Q: What does M06-2X give for AlSiSb (P3m1) (+3% biaxial strain in the (11-20) plane, other dimensions held)?
A: The theoretical direct band gap is 2.189 eV.

Q: What does r²SCAN give for orthorhombic BaSiO<sub>3</sub> (P2<sub>1</sub>2<sub>1</sub>2<sub>1</sub>, No. 19) (+2.4% biaxial strain in the (001) plane) (remark: doubtful: two programs disagree under PBEsol)?
A: The strain energy is 6.951 meV per atom.

Task: estimate the HSE result for tetragonal Mg<sub>2</sub>HfPb (P4/mmm, No. 123).
Answer: elastic modulus C<sub>13</sub> 36.11 GPa, elastic modulus C<sub>33</sub> 110.5 GPa, elastic modulus C<sub>44</sub> 48.02 GPa, ν (Hill average) 0.234, longitudinal wave velocity of the polycrystalline aggregate 3.909 km s⁻¹ and aggregate shear-wave velocity V<sub>S</sub> 2.302 km s⁻¹

Task: estimate the WC result for TaMoSi2C4 (P3m1) (at 6 GPa).
Answer: density of states within about 0.2 eV of the Fermi energy 0.387 states/eV per atom

Q: What does SevenNet-0 (machine-learned potential) give for orthorhombic V<sub>2</sub>MoPb (Ama2, No. 40)?
A: The E<sub>form</sub> is 0.30 eV/atom.

Task: estimate the GGA-PBEsol result for orthorhombic Al<sub>2</sub>GaP<sub>3</sub> (Immm, No. 71).
Answer: theoretical E<sub>g</sub> 0.00 eV

Q: What does LDA give for rhombohedral Cr<sub>3</sub>GaHfSe<sub>8</sub> (R3m, No. 160) (spins up-up-down)?
A: The maximum site-projected spin moment is 2.573 Bohr magnetons and the relative energy (ferromagnetic start = 0) is 20.54 meV per Cr atom.

Task: estimate the SCAN result for C6H4S4 (P-1) (remark: doubtful).
Answer: conduction-band effective mass 2.97 m_0

Q: What does vdW-DF3-opt1 give for SrNb2O6 (P-31m) (-2.4% biaxial strain in the (0001) plane, other dimensions held)?
A: The theoretical E<sub>g</sub> is 3.89 eV.
In experiments on unstrained SrNb2O6 (P21/c), the band gap is 4.18 eV (powder, UV-vis diffuse reflectance absorption edge).

Q: What does r2SCAN+D3(BJ) give for S (Cmcm)?
A: The cell volume per atom is 23.7 A^3/atom.
Measurements on S (Fddd) find a volume of 25.52 Å³/atom (diffraction).

Q: What does LAK give for 2H-ZnS (remark: doubtful: it includes the strain energy of another functional's geometry)?
A: The E<sub>form</sub> is -1.11 eV/atom.
Experiment gives ZnS (F-43m) a formation enthalpy of -206 kJ/mol (298 K, thermochemical tables).

Task: estimate the MACE-MPA-0 (machine-learned potential) result for tetragonal La<sub>8</sub>AsP<sub>3</sub>Sb<sub>4</sub> (I4/mmm, No. 139).
Answer: cell volume per atom 31.8 A^3/atom